Computed values

According to r²SCAN, CsKO$_{2}$Cl in Cm, monoclinic (remark: without LO-TO splitting) has a highest phonon wavenumber at q = 0 (without LO–TO splitting) of 1199 cm^-1.
At the HSE06 level, platinum ditelluride (PtTe$_{2}$) in P$\bar{3}$m1, trigonal (-2.4% biaxial strain in the (0001) plane, other dimensions held) (remark: without LO-TO splitting) shows a highest phonon wavenumber at q = 0 (without LO–TO splitting) of 188 cm^-1.
At the r²SCAN level, InGa4Al3Sb8 in R3m (remark: without LO-TO splitting) shows a highest phonon wavenumber at q = 0 (without LO–TO splitting) of 327 cm^-1.
According to BEEF-vdW, CsAcSeTe in R3m, rhombohedral (remark: without LO-TO splitting) has a highest phonon wavenumber at q = 0 (without LO–TO splitting) of 126 cm^-1.
At the PET-OMat-S (machine-learned potential) level, Cu$_{8}$Ag in I4/mmm, tetragonal (remark: without LO-TO splitting) shows a highest phonon wavenumber at q = 0 (without LO–TO splitting) of 220 cm^-1.
According to PET-OMat-S (machine-learned potential), Ti$_{2}$NbTa$_{3}$N$_{6}$ in R3, rhombohedral (remark: without LO-TO splitting) has a highest phonon wavenumber at q = 0 (without LO–TO splitting) of 542 cm^-1.
At the PET-OMat-S (machine-learned potential) level, RhAg$_{4}$ in I4/m, tetragonal (+2.4% uniaxial strain along [001]) (remark: without LO-TO splitting) shows a highest phonon wavenumber at q = 0 (without LO–TO splitting) of 164 cm^-1.
At the MACE-MPA-0 (machine-learned potential) level, ScTiPtGa in P4mm, tetragonal (remark: without LO-TO splitting) shows a highest phonon wavenumber at q = 0 (without LO–TO splitting) of 231 cm^-1.
At the GGA-PBEsol level, zircon-type scandium orthovanadate (remark: without LO-TO splitting) shows a highest phonon wavenumber at q = 0 (without LO–TO splitting) of 922 cm^-1. In experiments on it, the highest zone-centre phonon is 914.2 cm⁻¹ (powder, Raman).
At the PET-MAD-S 1.6 (machine-learned potential) level, GeSi$_{6}$C in P3m1, trigonal (+1.5% biaxial strain in the (0001) plane, other dimensions held) (remark: without LO-TO splitting) shows a highest phonon wavenumber at q = 0 (without LO–TO splitting) of 656 cm^-1.
At the PET-OMAD-S (machine-learned potential) level, ZnSbAs in P3m1, trigonal (remark: without LO-TO splitting) shows a highest phonon wavenumber at q = 0 (without LO–TO splitting) of 158 cm^-1.
According to r²SCAN, Al$_{4}$GaN$_{5}$ in Immm, orthorhombic (-3.6% biaxial strain in the (001) plane) (remark: without LO-TO splitting) has a highest phonon wavenumber at q = 0 (without LO–TO splitting) of 832 cm^-1.
At the r²SCAN level, Sc$_{6}$Al$_{2}$O in Fm$\bar{3}$m, cubic (remark: without LO-TO splitting) shows a highest phonon wavenumber at q = 0 (without LO–TO splitting) of 436 cm^-1.
At the r²SCAN level, SnB2TiO6 in R-3 (+0.8% biaxial strain in the (11-20) plane) (remark: without LO-TO splitting) shows a highest phonon wavenumber at q = 0 (without LO–TO splitting) of 1218 cm^-1.
According to PET-MAD-S 1.6+D3(BJ) (machine-learned potential), Li$_{2}$GeSe$_{3}$ in Imm2, orthorhombic (-1% biaxial strain in the (001) plane) (remark: without LO-TO splitting) has a highest phonon wavenumber at q = 0 (without LO–TO splitting) of 391 cm^-1.
According to r²SCAN, In$_{5}$P$_{3}$As$_{2}$ in I$\bar{4}$m2, tetragonal (remark: without LO-TO splitting) has a highest phonon wavenumber at q = 0 (without LO–TO splitting) of 325 cm^-1.
According to HSE06, LaPtSi in I41md (remark: without LO-TO splitting) has a highest phonon wavenumber at q = 0 (without LO–TO splitting) of 323 cm^-1.
At the r²SCAN level, Rb2InBiI6 in R3 (at 2 GPa) (remark: doubtful; without LO-TO splitting) shows a highest phonon wavenumber at q = 0 (without LO–TO splitting) of 126 cm^-1.
At the HSE06 level, ZrGaAl2 in I4/mmm (remark: without LO-TO splitting) shows a highest phonon wavenumber at q = 0 (without LO–TO splitting) of 300 cm^-1.
At the GGA-PBEsol level, Ba$_{2}$AuO$_{2}$I in R$\bar{3}$m, rhombohedral (remark: without LO-TO splitting) shows a highest phonon wavenumber at q = 0 (without LO–TO splitting) of 585 cm^-1.
According to GGA-PBEsol, NaMg$_{2}$AlSe$_{4}$ in I$\bar{4}$2m, tetragonal (remark: without LO-TO splitting) has a highest phonon wavenumber at q = 0 (without LO–TO splitting) of 360 cm^-1.
At the r²SCAN level, MgZn2Se2Te in Imm2 (remark: without LO-TO splitting) shows a highest phonon wavenumber at q = 0 (without LO–TO splitting) of 281 cm^-1.
According to MACE-MPA-0 (machine-learned potential), SrB2SiO6 in R-3 (remark: without LO-TO splitting) has a highest phonon wavenumber at q = 0 (without LO–TO splitting) of 1205 cm^-1.
At the r²SCAN level, Rb$_{2}$CaMgAs$_{2}$ in P$\bar{4}$m2, tetragonal (remark: without LO-TO splitting) shows a highest phonon wavenumber at q = 0 (without LO–TO splitting) of 252 cm^-1.